Simulation summary

With GGA-PBEsol, we obtain for MgInB2C2 (Pmm2) a cell length a of 2.649 Å, a length of lattice vector b of 5.291 Å, a unit-cell parameter c of 4.977 Å, a density of 4.399 g/cm^3 and a mean nearest-neighbor separation of 1.909 Å. Calculations on Ag3AuI4 (#156) (biaxially strained by -0.5% in the (0001) plane) with GFN1-xTB (tight binding) (remark: doubtful: it relaxed to a cell whose proportions differ from the given one's by over 8%) yield a calculated energy gap of 1.82 eV. With PET-OMat-S (machine-learned potential), we obtain for RuNiGe2 (#26) a lowest optical phonon frequency at Γ (imaginary shown as negative) of 97.92 cm⁻¹. With HSE, we obtain for a 2D slab of GeBi2Te4 (uniaxially strained by +2% along a shortest lattice vector, transverse dimensions unchanged) an ionization potential (IP) of 5.50 eV. Calculations on HfVO4 (#123) (pressure: 12 GPa) with GGA-PBEsol yield a total magnetic moment per atom of 0.17 Bohr magnetons per atom. With GGA-PBEsol, we obtain for Ru4CoNiAl6 (Cmmm) (-1% biaxial strain in the (001) plane) a total magnetic moment per atom of 0.04 Bohr magnetons per atom. Calculations on B2NP (#160) with HSEsol yield a calculated energy gap of 0.91 eV. Calculations on In2AlSbAs2 (#119) (biaxially strained by -3% in the (001) plane) with GGA-PBE yield a cell volume per atom of 28.6 Å3/atom. Calculations on Sn3Ge8C (#6) with PET-OMat-S (machine-learned potential) yield a K0 of 54 GPa. With GGA-PBEsol, we obtain for ScInAl2O6 (#155) (R32 configuration, 100% heteroatomic pairs) a density of 4.981 g/cm^3, a mean nearest-neighbor separation of 1.963 Å, a cell length a of 5.133 Å and a unit-cell parameter c of 27.16 Å. With GGA-PBEsol, we obtain for Ba2HfZrO6 (#123) (biaxially strained by -0.8% in the (110) plane) an out-of-plane strain ε⊥ for the (110) orientation of 0.549 %. With MACE-MPA-0 (machine-learned potential), we obtain for Mg5ZnO6 (#12) a formation energy of -2.60 eV per atom. Calculations on Na2VAlO4 (#12) (AFM stacking of FM (110) layers) with GGA-PBE yield a cell volume per atom of 10.2 Å3/atom. With GGA-PBEsol, we obtain for TiNbN2 (P4/mmm) (+1% uniaxial strain along [110], other dimensions held) a calculated energy gap of 0.00 eV. Calculations on InAlN2 (Pmn21) (+3% biaxial strain in the (001) plane, other dimensions held) with PBE+D3(BJ) yield a me* of 0.15 mₑ. Calculations on Sr2ZnN2 (I4/mmm) (+2% biaxial strain in the (100) plane) with GGA-PBEsol (remark: doubtful) yield a low-frequency dielectric constant of 18.4. With vdW-DF-cx, we obtain for Nb3Zn (Pmm2) (remark: doubtful) an average vF of 3.029 10⁵ m/s. With SCAN, we obtain for HfTi3O8 (P-4m2) a calculated energy gap of 2.48 eV. With GGA-PBEsol, we obtain for RbNaCuBr4 (I-4m2) a N(E) within ~0.2 eV of EF of 0.410 states/eV per atom, a spin polarization ratio near the Fermi energy of 12.16 % and a largest atomic spin magnetic moment of 0.157 Bohr magnetons. Calculations on In2Ga6Se5S3 (#156) (pressure: 0.5 GPa) with HSE06@PBE yield a calculated Eg (direct) of 1.467 eV. Calculations on Al4P3As (#38) with r²SCAN yield a calculated Eg (direct) of 1.782 eV. With GGA-PBE, we obtain for Sc2Mo4Al3C3 (#63) (biaxially strained by +1.6% in the (001) plane) a first-shell Al bond distance (max.) of 2.817 Å and an out-of-plane strain ε⊥ for the (001) orientation of -1.153 %. Calculations on CsCl (#221) (biaxially strained by -3% in the (110) plane) with AM05 yield an elastic strain energy of 7.096 meV atom⁻¹ and an average in-plane stress (σxx + σyy)/2 (tensile > 0) of -1.187 GPa. Calculations on wurtzite InP (#186) (uniaxial strain ∥ [0001]: +4.5%) with Vashishta (force field) yield an elastic strain energy of 17.39 meV atom⁻¹ and a uniaxial stress (tension positive) of 4.878 GPa. Calculations on Y2PdInSi4 (#123) with PET-OMAD-S (machine-learned potential) (remark: without LO-TO splitting) yield a maximum zone-center phonon frequency (no LO-TO splitting) of 301 cm⁻¹. Calculations on ZnCdSn4O6 (#8) ((010) biaxial strain, ε∥ = +1.5%, ε⊥ = 0) with GGA-PBE yield an elastic strain energy of 2.240 meV atom⁻¹ and an average in-plane stress (σxx + σyy)/2 (tensile > 0) of 1.410 GPa. Calculations on hcp Ru (biaxially strained by +3% in the (10-10) plane) with PET-OMAD-S (machine-learned potential) yield a cell volume per atom of 13.9 Å3/atom. Experimentally, unstrained Ru (P63/mmc) has a volume of 13.57 Å³/atom (diffraction). Calculations on Lu2NAs (#156) with SevenNet-l3i5 (machine-learned potential) (remark: doubtful: it relaxed to a cell whose proportions differ from the given one's by over 8%) yield a lowest optical phonon frequency at Γ (imaginary shown as negative) of 42.31 cm⁻¹. Calculations on B2 AlRu with PW91 yield a N(E) within ~0.2 eV of EF of 0.743 states/eV per atom and an average vF of 5.912 10⁵ m/s. Calculations on PbCdBr4 (#10) with GGA-PBE yield a me* of 0.68 mₑ. With GGA-PBEsol, we obtain for TaVO5 (#10) (pressure: 20 GPa) a first-shell V bond distance (max.) of 2.006 Å and a ΔV/V0 of -12.40 %. With GGA-PBEsol, we obtain for Cu2GaAlO4 (#164) (remark: doubtful) a hole conductivity effective mass (directional harmonic mean) of 4.002 mₑ.